Simulation summary

With DFT (r2SCAN), we obtain for IrN2 in P21/c a bulk modulus B_0 of 367 GPa. Experimentally, it has a bulk modulus of 428 GPa.
Calculations on Sr2MnAlS5 in P1 with DFT (r2SCAN) yield a bulk modulus B_0 of 48 GPa.
Calculations on Sr2SnSi2 in Cmmm with DFT (r2SCAN) yield a bulk modulus B_0 of 47 GPa.
Calculations on Tl2PbCu(NO2)6 in Fmmm with DFT (r2SCAN) yield a bulk modulus B_0 of 36 GPa.
Calculations on C6H18FeHgN4Sb2Se5 in P-1 with r²SCAN+rVV10 yield a bulk modulus B_0 of 18 GPa.
With DFT (r2SCAN), we obtain for Bi6MgO8(SO4)2 in C2 a bulk modulus B_0 of 49 GPa.
Calculations on vanadium(V) oxyfluoride in P2_1/c with r²SCAN+rVV10 yield a bulk modulus B_0 of 23 GPa.
Calculations on Mg2InGe in P21/m with DFT (r2SCAN) yield a bulk modulus B_0 of 51 GPa.
Calculations on β-TeO2 in Pbca with r²SCAN+rVV10 yield a bulk modulus B_0 of 35 GPa. Experiment gives it a bulk modulus of 51.3 GPa (orthorhombic).
Calculations on Sc2Mn2GeSiC in Cm with DFT (r2SCAN) yield a bulk modulus B_0 of 105 GPa.
With r²SCAN+U, we obtain for Rb2NiO2 in I4/mmm a bulk modulus B_0 of 30 GPa.
Calculations on ErZn12 in I4/mmm with DFT (r2SCAN) yield a bulk modulus B_0 of 96 GPa.
Calculations on FeIr4 in I4/m with DFT (r2SCAN) yield a bulk modulus B_0 of 320 GPa.
With r²SCAN+rVV10, we obtain for BaZnCl4 in Pnna a bulk modulus B_0 of 27 GPa.
Calculations on Sc4GeTe3 in I4/mmm with DFT (r2SCAN) yield a bulk modulus B_0 of 68 GPa.
With DFT (r2SCAN), we obtain for spinel tin nitride a bulk modulus B_0 of 187 GPa. As measured, Sn3N4 (Fd-3m) has a bulk modulus of 149 GPa (γ, spinel, equation of state).
With DFT (r2SCAN), we obtain for YTiSbO6 in P312 a bulk modulus B_0 of 162 GPa.
With DFT (r2SCAN), we obtain for YAu6In in C2/m a bulk modulus B_0 of 117 GPa.
With DFT (r2SCAN), we obtain for BaAu2In2 in I4/mmm a bulk modulus B_0 of 61 GPa.
With DFT (r2SCAN), we obtain for La2Rh4Ge3P in P-4m2 a bulk modulus B_0 of 142 GPa.
Calculations on Zr2Fe2Zn in Immm with DFT (r2SCAN) yield a bulk modulus B_0 of 117 GPa.
Calculations on SRO in P2_1/m with DFT (r2SCAN) yield a bulk modulus B_0 of 136 GPa. As measured, SrRuO3 (orthorhombic perovskite, Pnma) has a bulk modulus of 192 GPa (powder, 300 K, high-pressure XRD equation of state).
Calculations on pentalithium aluminate in Pbca with DFT (r2SCAN) yield a bulk modulus B_0 of 89 GPa.
With r²SCAN+rVV10, we obtain for AgInTeSe in I2_12_12_1 a bulk modulus B_0 of 48 GPa.
Calculations on Sr2YCu2MnO7 in Ima2 with r²SCAN+U yield a bulk modulus B_0 of 127 GPa.
Calculations on TiAl8 in I4/mmm with DFT (r2SCAN) yield a bulk modulus B_0 of 98 GPa.
With DFT (r2SCAN), we obtain for Rh3In2Ga in Cmmm a bulk modulus B_0 of 181 GPa.
Calculations on Ni2Au3Zn4 in C2/m with DFT (r2SCAN) yield a bulk modulus B_0 of 148 GPa.
Calculations on Hf2NbAu in P4/mmm with DFT (r2SCAN) yield a bulk modulus B_0 of 144 GPa.
Calculations on NbPdPt2 in Pmmn with DFT (r2SCAN) yield a bulk modulus B_0 of 255 GPa.
Calculations on FeP3 in P-1 with DFT (r2SCAN) yield a bulk modulus B_0 of 153 GPa.
Calculations on sillenite bismuth silicon oxide with DFT (r2SCAN) yield a bulk modulus B_0 of 64 GPa. Experimentally, it has a bulk modulus of 63 GPa (powder, synchrotron X-ray diffraction under pressure).